Calculated properties

compound & space group & method & remark & volume [Å³ per atom] & experimental value \\
\hline
tetragonal Mo$_2$N & I4$_1$/amd, tetragonal & AM05 & - & 11.7 & volume 11.76 Å³/atom (diffraction) \\
monoclinic Li$_2$MoO$_3$(TeO$_3$) & P2$_1$/c, monoclinic & revPBE & - & 13.4 & volume 12.17 Å³/atom (293 K, diffraction) \\
tetragonal Cs$_2$Hg$_6$S$_7$ & P4$_2$nm, tetragonal & HSE06 & - & 28.3 & volume 27.62 Å³/atom (215 K, diffraction) \\
half-Heusler MnPtSn & F-43m & HSE06+D3 & D3 may have made this false & 19.6 & volume 20.47 Å³/atom (diffraction) \\
ZnSO4·7H2O & P212121 & RPBE & - & 10.1 & - \\
tetragonal TlS & I4/mcm, tetragonal & PBE+D3 & - & 25.9 & volume 25.76 Å³/atom (diffraction) \\
tetragonal HfAu & P4/nmm, tetragonal & r2SCAN+D4 & - & 19.2 & - \\
jeppeite (K$_2$Ti$_6$O$_{13}$) & - & HSE06+D3 & - & 12.3 & volume 12.73 Å³/atom (diffraction) \\
tetragonal Mn$_2$B & I4/mcm, tetragonal & BLYP & - & 9.2 & volume 9.29 Å³/atom (diffraction) \\
orthorhombic Ba$_2$SmInSe$_5$ & Cmc2$_1$, orthorhombic & PBE+D3 & - & 29.6 & volume 29.67 Å³/atom (153 K, diffraction) \\
yellow-phase CsSnI$_3$ & - & AM05 & - & 45.8 & volume 43.59 Å³/atom (300 K, diffraction) \\
rhombohedral Cr$_2$(SO$_4$)$_3$ & R$\bar{3}$, rhombohedral & LDA & - & 11.9 & volume 12.30 Å³/atom (diffraction) \\
D022 VPt3 & I4/mmm & OFR2 & - & 14.5 & volume 14.58 Å³/atom (diffraction) \\
tetragonal NiTa$_2$O$_6$ & P4$_2$/mnm, tetragonal & r2SCAN & - & 11.3 & volume 11.33 Å³/atom (diffraction) \\
rhombohedral YFe$_3$ & R$\bar{3}$m, rhombohedral & PET-OMat (a learned potential that was trained on PBE), at its own relaxed structure and not DFT's & - & 15.1 & - \\
cubic K$_4$Si$_{23}$ & Pm$\bar{3}$n, cubic & r2SCAN+D3 & - & 19.9 & volume 20.24 Å³/atom (diffraction) \\